DFT results

Pd2MgCaSi2 (No. 164) by r2SCAN+rVV10 (remark: doubtful: it includes the strain energy of another functional's geometry) -> ΔHf -0.69 eV per atom
Cd2SSe (R-3m) by PBEsol+D3 -> ΔHf -0.63 eV per atom
MoWNbSe6 (No. 156) by HSE06 (remark: doubtful: it includes the strain energy of another functional's geometry) -> ΔHf -0.76 eV per atom
BiAuTe (No. 15) by rMS-RPBEl (remark: doubtful: it includes the strain energy of another functional's geometry) -> ΔHf -0.14 eV per atom
Ga2CuPS2 (No. 119) by GGA-PBEsol -> ΔHf -0.53 eV per atom
NiGe (No. 12) by RPA@r2SCAN -> ΔHf -0.12 eV per atom
Sb3SeS (No. 63) by BEEF-vdW -> ΔHf 0.09 eV per atom
ZnWO4 (I41/a) by GGA-PBEsol -> ΔHf -1.86 eV per atom [observed: ZnWO4 (P2/c): formation enthalpy = -1231 kJ/mol (298 K, Kubaschewski's thermochemical tables)]
LuY3C3 (No. 9) by AM05 (remark: doubtful: it includes the strain energy of another functional's geometry) -> ΔHf -0.30 eV per atom
AuTlCl4 (C2/m) by LDA (remark: doubtful: it includes the strain energy of another functional's geometry) -> ΔHf -0.66 eV per atom
RuCaO4 (No. 88) by HSE06 (remark: not the ground state; doubtful: it includes the strain energy of another functional's geometry) -> ΔHf -1.62 eV per atom
ordered Hg0.5Cd0.5S0.5Te0.5 (No. 160) by r²SCAN -> ΔHf -0.36 eV per atom